Simulation summary

trigonal Mg₃Cd₃Se₄Te₂ in P3m1, trigonal, Bi on the Te site (BiTe) (next to 4 Cd), 1 out of 8 by r2SCAN => cell parameter a 4.370 Å, unit-cell edge length c 21.62 Å, mean dopant-site bond length (CN = 4) 2.829 Å, per-atom volume change ΔV/V0 0.128 %
monoclinic GeSi₂O₆ in C2/c, monoclinic by r2SCAN => cell parameter a 10.50 Å, cell length b 11.03 Å, unit-cell edge length c 5.121 Å
tetragonal Cs₂HgF₄ in I4/mmm, tetragonal, Rb on the Cs site (RbCs), 25% Rb doping by HSE06 => cell parameter a 4.672 Å, unit-cell edge length c 14.40 Å, mean dopant-site bond length (CN = 9) 3.136 Å, per-atom volume change ΔV/V0 -1.872 %
tetragonal Co₂ZrSi₂ in I4/mmm, tetragonal, Cu on the Si site (CuSi), 1 out of 10 by r2SCAN => cell parameter a 3.732 Å, unit-cell edge length c 9.563 Å, mean dopant-site bond length (CN = 5) 2.322 Å, per-atom volume change ΔV/V0 0.285 %
monoclinic Hf₃ZrS₅Te₃ in Pm, monoclinic by r2SCAN+D3(BJ) => cell parameter a 6.483 Å, cell length b 3.755 Å, unit-cell edge length c 12.67 Å
rhombohedral RbWCl₆ in R-3m, rhombohedral by r2SCAN => cell parameter a 9.522 Å, unit-cell edge length c 8.589 Å, mass density 3.561 g/cc, average nearest-neighbor distance 2.476 Å, average distance d_avg from W to the 6 nearest atoms 2.329 Å
orthorhombic sodium iodate (NaIO₃) in Pnma, orthorhombic by HSE06 => cell parameter a 6.448 Å, cell length b 8.190 Å, unit-cell edge length c 5.773 Å, mass density 4.311 g/cc, average nearest-neighbor distance 1.920 Å, minimum atomic pair distance r_min 1.795 Å [experiment: a = 6.395, b = 8.128, c = 5.75 Å (diffraction, on the paper's own axes), density 4.277 g/cm³ (orthorhombic, 290.65 K)]
NiAu3As8 in R-3, Pd substituting for Au, 8.33% Pd by r2SCAN => cell parameter a 8.634 Å, unit-cell edge length c 10.58 Å, mean dopant-site bond length (CN = 6) 2.534 Å, per-atom volume change ΔV/V0 -0.649 %